Computed values

BLYP predicts that CaC2-type LuC2 (space group No. 139) has a formation energy of -0.23 eV per atom. In experiments on LuC2 (I4/mmm), the formation enthalpy is -117 kJ/mol, or -0.404 eV/atom (298 K). r2SCAN+rVV10 predicts that full-Heusler MnCo2Si has a lattice constant a of 5.571 Å. Experiment gives it a = 5.64 Å (L2_1 Heusler, powder X-ray diffraction). vdW-DF2 gives rock-salt PdH a volume of 9.8 Å³ per atom. When it is measured, the volume is 8.12 Å³/atom (diffraction). DFT (PBE) gives cubic MnTlCl3 a formation energy of -1.09 eV per atom. r2SCAN meta-GGA gives OsGe2 (space group C2/m) a cohesive energy of 5.32 eV per atom. HSE06 hybrid DFT gives rhombohedral perovskite CsGeCl3 a calculated band gap of 3.11 eV. PET-OMATPES (a learned potential that was trained on r2SCAN), at its own relaxed structure and not DFT's predicts that PdZr (space group No. 63) has a volume of 19.0 Å³ per atom. B3LYP predicts that Nowotny–Juza CdLiP has a calculated least direct gap of 1.53 eV. Experiment gives it a band gap of 1.3 eV (half-Heusler). RPBE predicts that hexagonal MnHoO3 (space group No. 185) has a bulk modulus of 135 GPa. revTPSS gives KH (space group Fm-3m) a volume of 22.7 Å³ per atom. As measured, it has a volume of 23.15 Å³/atom (diffraction). r2SCAN+U gives HT-CoLiO2 (remark: without LO-TO splitting) a highest zone-center phonon of 616 cm⁻¹. When CoLiO2 (R-3m) is measured, the highest zone-centre phonon is 594 cm⁻¹ (powder, Raman mapping). BLYP gives β-UO3 (remark: it relaxed far from the starting structure) a volume of 17.2 Å³ per atom. In the lab, UO3 (Pm-3m) shows a volume of 18.06 Å³/atom (diffraction). r2SCAN+rVV10 gives L12 Al3Sc a cohesive energy of 4.35 eV per atom. r2SCANh gives corundum-type Ta2Mg4O9 (r2SCAN-optimized structure) a calculated band gap of 5.73 eV. vdW-DF-cx gives ZrB12 (space group Fm-3m) a volume of 7.8 Å³ per atom. As measured, it has a volume of 7.81 Å³/atom (140 K, diffraction). rVV10 gives Fe2BP3O12 (space group No. 176) a lattice constant a of 8.068 Å and a lattice constant c of 7.504 Å. Experimentally, it has a = 8.031, c = 7.409 Å (293 K, diffraction). PBE0 predicts that KOs2O6 (space group Fd-3m) has a spin moment of Os of 1.00 μB. LAK gives α-MoMnO4 (remark: in its own antiferromagnetic order) a magnetic moment of 0.00 μB per atom. LAK predicts that CdTl4I6 (space group No. 128) has a volume of 41.6 Å³ per atom. As measured, it has a volume of 37.20 Å³/atom (293 K, diffraction). r2SCAN meta-GGA predicts that Li2MoO6Te (space group No. 14) has a cohesive energy of 4.73 eV per atom. DFT (PBE) gives Mo2BC (space group No. 63) a lattice constant a of 3.105 Å, a lattice constant b of 17.490 Å and a lattice constant c of 3.069 Å. HSE06 hybrid DFT gives fluorite-type In2Au an isotropic shear modulus of 22.6 GPa, an isotropic Young's modulus of 60.4 GPa, an isotropic Poisson's ratio of 0.337, an elastic constant C11 of 87.4 GPa, an elastic constant C12 of 49.0 GPa and an elastic constant C13 of 49.0 GPa. vdW-DF3-opt2 predicts that C15b Ni5Zr has a formation energy of -0.35 eV per atom. When it is measured, the formation enthalpy is -209.9 kJ/mol (powder, calorimetry). rVV10 gives A15 Ti3Ir (space group Pm-3n) a formation energy of -0.56 eV per atom.